According to PBE0, tetragonal Al4 As3 Ga1 N2 in #119 has a volume of 16.8 Å³/atom.

According to DFT-PBEsol, tetragonal F4 O2 Rb2 Te1 in #87 has a volume of 19.4 Å³/atom.

At the HSE12s level, hexagonal Ir1 Lu1 in #194 (-1.2% uniaxial strain parallel to [0001]) shows a volume of 21.4 Å³/atom. Measurements on unstrained Ir1 Lu1 (Pm-3m) find a volume of 18.46 Å³/atom (diffraction).

According to DFT-PBEsol, hexagonal SrO (strontia) in #194 has a volume of 19.8 Å³/atom. Experiment gives SrO (Fm-3m) a volume of 14.99 Å³/atom (diffraction).

At the DFT-PBEsol level, tetragonal Hf3 Nb5 Ru4 in #139 (+1% uniaxial strain parallel to [001]) shows a volume of 16.9 Å³/atom.

According to HSE12, monoclinic Co6 Fe2 La3 Ru1 in #12 has a volume of 20.2 Å³/atom.

According to r2SCAN+rVV10, monoclinic Cd1 Cu1 In1 Mg1 Se4 in #8 has a volume of 25.7 Å³/atom.

According to DFT (LDA), orthorhombic Au1 Ca2 Cu1 in #38 has a volume of 22.7 Å³/atom.

At the SevenNet-l3i5 (machine-learned potential) level, Sr3La2O5Te in P4/mmm (remark: doubtful: it relaxed to a cell whose proportions differ from the given one's by over 8%) shows a volume of 22.7 Å³/atom.

According to DFT-r2SCAN, WMo2Cr in F-43m (-0.75% biaxial strain in the (001) plane) has a volume of 14.5 Å³/atom.

According to PET-OMat-S (machine-learned potential), orthorhombic Co1 Mn1 Ni4 in #25 (under an applied pressure of 20 GPa) has a volume of 9.9 Å³/atom.

According to DFT-r2SCAN, rhombohedral Al2 In2 P3 Sb1 in #160 (biaxially strained by +2% in the (11-20) plane) has a volume of 25.9 Å³/atom.

At the DFT-r2SCAN level, tetragonal F2 Mn2 O1 S2 Sr2 in #139 shows a volume of 16.9 Å³/atom.

According to r2SCAN+D3(BJ), rhombohedral La1 N1 O1 Sr1 in #160 has a volume of 17.9 Å³/atom.

At the DFT-PBEsol level, tetragonal Al2 Ru1 Sc3 in #123 shows a volume of 17.9 Å³/atom.

According to PBEsol+D3(BJ), trigonal F6 Mg1 Zn2 in #162 (under an applied pressure of 4 GPa) has a volume of 10.6 Å³/atom.

According to DFT-PBEsol, Sb3Ga2As5 in R3m has a volume of 28.6 Å³/atom.

According to DFT-PBEsol, hexagonal Al1 La3 Mg3 Zn2 in #189 has a volume of 24.7 Å³/atom.

According to DFT-PBEsol, AgLaY in Cmcm has a volume of 26.9 Å³/atom.

According to r2SCAN+rVV10, monoclinic As1 Ca2 Mn2 P3 Rh2 in #5 has a volume of 15.7 Å³/atom.

According to MACE-MPA-0 (machine-learned potential), Sc3Pd2Au in P4/mmm has a volume of 18.7 Å³/atom.

According to DFT-PBEsol, rhombohedral Ga5 N3 P2 in #160 has a volume of 14.6 Å³/atom.

According to rev-vdW-DF2, orthorhombic Ca3 In2 Sn1 in #65 has a volume of 28.4 Å³/atom.

At the DFT-HSE06 level, orthorhombic Au2 K1 P1 Se4 in #23 (under an applied pressure of 3 GPa) shows a volume of 25.5 Å³/atom.

At the MS1 level, cubic Al1 O6 Ru1 Sr2 in #225 (biaxially strained by +1% in the (001) plane) (remark: not the ground state) shows a volume of 11.7 Å³/atom.

At the r2SCAN+rVV10 level, tetragonal Co1 Hf1 Ni1 Si2 in #119 shows a volume of 13.2 Å³/atom.

At the HSEsol level, orthorhombic Mo1 W3 in #71 shows a volume of 15.5 Å³/atom.

At the DFT-HSE06 level, cubic Fe1 Ga1 Si1 in #216 (remark: doubtful: a missing or small moment may come from starting with too little spin, or none) shows a volume of 13.6 Å³/atom.

According to OFR2, Ni2B in I4/mcm has a volume of 8.5 Å³/atom. Measurements on Ni2B (I4/mcm) find a volume of 8.82 Å³/atom (diffraction).

According to BEEF-vdW, monoclinic Cd1 Mg2 Te4 Zn1 in #8 has a volume of 34.3 Å³/atom.

At the DFT-r2SCAN level, rhombohedral O8 Pt3 in #148 shows a volume of 10.6 Å³/atom.

According to r2SCAN+SOC, tetragonal Ag2 Al2 La1 in #139 (biaxially strained by -0.75% in the (110) plane) has a volume of 21.4 Å³/atom.